First-principles data

Q: What does optB86b-vdW give for GeAs (space group R3m, rhombohedral)?
A: The cell volume per atom is 24.2 Å^3/atom.

Task: estimate the r2SCAN+rVV10 result for LiAs4O6Br (space group C2/m).
Answer: cell volume per atom 16.9 Å^3/atom

Task: estimate the r2SCAN result for Ni4Mo (space group I4/m, tetragonal).
Answer: cell volume per atom 11.3 Å^3/atom
In the lab, it shows a volume of 11.66 Å³/atom (diffraction).

Task: estimate the r2SCAN result for CdHgSr (space group P6_3/mmc, hexagonal).
Answer: cell volume per atom 28.9 Å^3/atom

Q: What does r2SCAN+rVV10 give for RbLiPb2Te3 (space group P-6m2)?
A: The cell volume per atom is 34.5 Å^3/atom.

Task: estimate the PBE result for BeAlB4 (space group Cmmm).
Answer: cell volume per atom 8.0 Å^3/atom

Q: What does r2SCAN give for SnTlBa (space group P3m1, trigonal)?
A: The cell volume per atom is 36.2 Å^3/atom.

Q: What does HSE06 give for RhPS (space group Pca2_1, orthorhombic)?
A: The cell volume per atom is 14.9 Å^3/atom.

Task: estimate the r2SCAN+rVV10 result for CaN (space group C2/m, monoclinic).
Answer: cell volume per atom 17.3 Å^3/atom

Task: estimate the r2SCAN+rVV10 result for LaTeF (space group P6_3/mmc, hexagonal).
Answer: cell volume per atom 24.0 Å^3/atom

Q: What does r2SCAN give for TiCH (space group F-43m, cubic)?
A: The cell volume per atom is 8.9 Å^3/atom.

Q: What does r2SCAN give for CeB2C (space group R-3m, rhombohedral)?
A: The cell volume per atom is 11.9 Å^3/atom.
Experiment gives it a volume of 11.85 Å³/atom (diffraction).

Q: What does HSE06 give for Dion–Jacobson Nb2BiRbO7?
A: The cell volume per atom is 15.2 Å^3/atom.

Task: estimate the r2SCAN result for NaCl-type RhH.
Answer: cell volume per atom 8.2 Å^3/atom

Task: estimate the r2SCAN result for AuSnSb (space group P213) (no spin).
Answer: cell volume per atom 25.0 Å^3/atom

Q: What does r2SCAN give for YbNiSiF (space group P4/nmm)?
A: The cell volume per atom is 14.9 Å^3/atom.

Task: estimate the r2SCAN+rVV10 result for CuBaSb (space group P6_3/mmc, hexagonal).
Answer: cell volume per atom 28.7 Å^3/atom

Task: estimate the r2SCAN result for Pd4RhScH4 (space group Cmmm, orthorhombic).
Answer: cell volume per atom 10.2 Å^3/atom

Task: estimate the r2SCAN result for GeAsTe (space group P3m1).
Answer: cell volume per atom 27.0 Å^3/atom

Q: What does r2SCAN+rVV10 give for Zn3PICl2 (space group Pm, monoclinic)?
A: The cell volume per atom is 25.4 Å^3/atom.

Q: What does r2SCAN give for BaTaS3 (space group P63/mmc)?
A: The cell volume per atom is 23.7 Å^3/atom.
Experiment gives it a volume of 23.31 Å³/atom (diffraction).

Task: estimate the r2SCAN+U result for CrLi3O2F2 (space group R-3m, rhombohedral).
Answer: cell volume per atom 8.4 Å^3/atom

Task: estimate the r2SCAN+rVV10 result for Lu2RhCl2 (space group P-3m1).
Answer: cell volume per atom 23.2 Å^3/atom

Q: What does r2SCAN give for BeZrB (space group Pmmm, orthorhombic)?
A: The cell volume per atom is 11.8 Å^3/atom.